DFT results

Calculations on ordered Mg<sub>0.5</sub>Cd<sub>1.5</sub>GeO<sub>4</sub> in R-3m, #166 with PET-OMat-S+D3(BJ) (machine-learned potential) yield an incompressibility of 146 GPa.
Calculations on fergusonite lanthanum niobate with HSE06 (remark: doubtful: it includes the strain energy of another functional's geometry) yield a ΔH<sub>f</sub> of -3.27 eV atom⁻¹.
Calculations on AuCu2Sn in Amm2 with PET-OMat-S (machine-learned potential) yield a minimum optical phonon frequency ω<sub>min</sub> at the Γ point (imaginary modes negative) of 24.63 1/cm.
With HSE06, we obtain for corundum-type In2O3 in R-3c (+1.5% biaxial strain in the (11-20) plane, other dimensions held) a calculated electronic band gap of 2.51 eV. When unstrained In2O3 (corundum (α), R-3c) is measured, the optical gap is 3.7 eV.
With HSE06, we obtain for SrSiN<sub>2</sub> in I-42d, #122 (at the lattice parameters of SrGeN<sub>2</sub>) a calculated smallest valence-to-conduction band gap at the same k-point of 4.315 eV. In experiments on unstrained SrSiN2 (P21/c), the band gap is 4.2 eV (powder, diffuse reflectance).
With PBEsol, we obtain for ordered Ta<sub>0.5</sub>Nb<sub>0.5</sub>N in Pmc2<sub>1</sub>, #26 a minimum optical phonon frequency ω<sub>min</sub> at the Γ point (imaginary modes negative) of 92.68 1/cm.
With r2SCAN+D4, we obtain for Mg2KInS4 in I-42m (remark: doubtful) a m<sub>h</sub>* (harmonic average over directions) of 1.133 m_e.
With r2SCAN, we obtain for Fr<sub>2</sub>AgAsCl<sub>6</sub> in Fm-3m, #225 (biaxially strained by -2.4% in the (001) plane) a strain energy per atom of 5.696 meV per atom and a mean biaxial stress (tension positive) of -1.426 GPa.
With PBEsol, we obtain for TiMoSi in Fmmm, #69 (at the lattice parameters of ZrMoSi) a resistivity ρ at 300 K of 72.4 uOhm cm.
With optB88-vdW, we obtain for SnPt<sub>2</sub>S<sub>6</sub> in C2/m, #12 (remark: doubtful) a m<sub>h</sub>* (harmonic average over directions) of 1.213 m_e.
Calculations on Cu2SnBr6 in R-3 with LDA yield a Voigt–Reuss–Hill shear modulus of 10.15 GPa, a Hill-averaged Young's modulus of 26.46 GPa, an elastic stiffness constant C<sub>11</sub> of 52.70 GPa, an elastic stiffness constant C<sub>12</sub> of 22.75 GPa and an elastic stiffness constant C<sub>13</sub> of 9.53 GPa.
With r2SCAN, we obtain for hexagonal gadolinia in P-3m1, #164 a volume per atom of 14.2 Å^3/atom. As measured, Gd2O3 (Ia-3) has a volume of 15.80 Å³/atom (293 K, diffraction).
Calculations on MnNiPdO6 in P312 with PBEsol (remark: doubtful: it includes the strain energy of another functional's geometry) yield a ΔH<sub>f</sub> of -0.93 eV atom⁻¹.
Calculations on KSrHgP in F-43m, #216 with PBEsol yield a volume per atom of 27.4 Å^3/atom.
With r2SCAN, we obtain for MgCd2Zn2O5 in R3m a ρ of 5.672 g/cm^3, a nearest-neighbor distance averaged over all atoms of 2.002 Å, a cell parameter a of 3.338 Å, a c-axis lattice parameter of 41.86 Å and a ⟨d⟩ from the O site to its 4 NNs of 2.066 Å.
With PBEsol, we obtain for Hf8Ga2SiGe in P422 an incompressibility of 135 GPa.
With BEEF-vdW, we obtain for ZrPt<sub>2</sub>Se<sub>3</sub>Te<sub>3</sub> in P3m1, #156 a density of states within about 0.2 eV of the Fermi energy of 0.231 states/eV per atom.
With HISS, we obtain for VNi<sub>2</sub>Si<sub>2</sub> in I4/mmm, #139 (remark: without LO-TO splitting) an ω<sub>max</sub>(Γ) of 582 1/cm.
Calculations on Mg<sub>3</sub>S<sub>2</sub>Se in Immm, #71 with rVV10 yield a volume per atom of 19.0 Å^3/atom.
With OFR2, we obtain for Sr<sub>3</sub>GeO in Imma, #74 a m<sub>h</sub>* (harmonic average over directions) of 0.127 m_e.
With HSE06, we obtain for Pb<sub>2</sub>CdSnSe<sub>4</sub> in R3m, #160 (under uniaxial strain of +0.8% in the [0001] direction) a cell parameter a of 4.248 Å, a c-axis lattice parameter of 41.87 Å, a ρ of 7.320 g/cm^3, a nearest-neighbor distance averaged over all atoms of 2.974 Å, a shortest center-to-vertex distance in the Sn coordination polyhedron of 2.995 Å and a distance from tin to the furthest atom in its first coordination sphere of 3.026 Å.
Calculations on YHBr2 in P63/mmc with CAM-B3LYP yield a calculated smallest valence-to-conduction band gap at the same k-point of 7.618 eV.
With r2SCAN, we obtain for BaAgZn<sub>2</sub>Ga in Imm2, #44 (pressurized to 2 GPa) a volume per atom of 21.8 Å^3/atom.
With PBEsol, we obtain for Hf<sub>2</sub>Mo in C2/m, #12 (remark: doubtful: it relaxed to a cell whose proportions differ from the given one's by over 8%) a density of states within about 0.2 eV of the Fermi energy of 1.414 states/eV per atom, a ⟨v<sub>F</sub>⟩ of 3.267 10⁵ m/s, an isotropically averaged Drude plasma energy of 5.297 eV, a bare in-plane plasma frequency ω<sub>p</sub>,ab of 5.741 eV, an ω<sub>p</sub> ∥ c of 4.275 eV and a (ρλ)_avg over directions of 7.042 10⁻¹⁶ Ω m².